Simulation summary

MnTi₂O₄ [P4₁] by r2SCAN+U -> average volume per atom 12 Å³/atom
SrV₂O₅ [Pmmn] by r2SCAN+U -> average volume per atom 13 Å³/atom
MnPt₃O₇ [R3̄] by r2SCAN+U+rVV10 -> largest atomic magnetic moment 3.99 μ_B, spontaneous magnetization 0.00 T, energy gain of the FM state over the most stable alternative spin configuration -11.1 meV per magnetic atom
Cu2B2S3 [P31m] by PBE -> formation energy -0.3 eV/atom
Rb₂CrBr₂Cl₂ [Cmce] by r2SCAN+U -> formation energy -1.8 eV/atom
Sc₄Fe₅Co₃ [P2] by PBE -> magnetization M 1.0 μB per atom
Cd3Sc2Si3O12 [Ia-3d] by r2SCAN -> average volume per atom 11 Å³/atom
Li₃Ni₂N₂ [Pmm2] by r2SCAN -> mass density 3.28 g/cm³, cohesive energy E_c 3.70 eV/atom, total density of states (TDOS) at E_F 0.298 per eV per atom
Mn₄Ni₄PtGa [R3̄m] by r2SCAN -> largest atomic magnetic moment 3.83 μ_B, spontaneous magnetization 1.74 T, spin polarization ratio at the Fermi energy (absolute value) 51 %, energy gain of the FM state over the most stable alternative spin configuration 6 meV per magnetic atom
Cr2TiS4 [Cm] by r2SCAN -> formation energy -1.2 eV/atom
LiAgMn₂O₅ [C2/m] by r2SCAN+U -> mass density 4.74 g/cm³
Y₂AgAu [Fm3̄m] by r2SCAN -> computed energy band gap 0.0 eV
CaMgBeP₂ [P3m1] by r2SCAN -> formation energy -0.9 eV/atom
LiBeSbF₆ [P2₁] by HSE06 -> computed energy band gap 6.6 eV
CoH [P63/mmc] by PBE -> largest atomic magnetic moment 1.26 μ_B, spontaneous magnetization 1.18 T, spin polarization ratio at the Fermi energy (absolute value) 71 %, energy gain of the FM state over the most stable alternative spin configuration 48 meV per magnetic atom [experiment: CoH (Fm-3m): ordered moment = 1.3 μB (powder, for Co)]
GdReO₄I₂ [C222₁] by r2SCAN -> average volume per atom 24 Å³/atom
ZnCo(PO₄)(OH) [P1̄] by r2SCAN+U -> average volume per atom 12 Å³/atom
Ba₄Mo₉S₂₂ [P1̄] by r2SCAN -> average volume per atom 22 Å³/atom
LiCaF₃ [R3̄c] by PBE -> formation energy -3.5 eV/atom
MoCoNi [Pnma] by PBEsol -> mass density 10.02 g/cm³, total density of states (TDOS) at E_F 1.17 per eV per atom
RbAg2BS3 [Pmmn] by HSE06 -> computed direct band gap 2.08 eV
CsPbBrCl₂ perovskite [P4/mmm] by r2SCAN+rVV10 -> computed energy band gap 2.0 eV [experiment: CsPbBrCl2 (alloy, Pnma): band gap = 2.88 eV]
KNaTeO3·3H2O [P31c] by r2SCAN+rVV10 -> average volume per atom 11 Å³/atom [experiment: volume = 11.12 Å³/atom (diffraction)]
NaMn₄O₈ [P4₂/m] by r2SCAN+U -> formation energy -1.9 eV/atom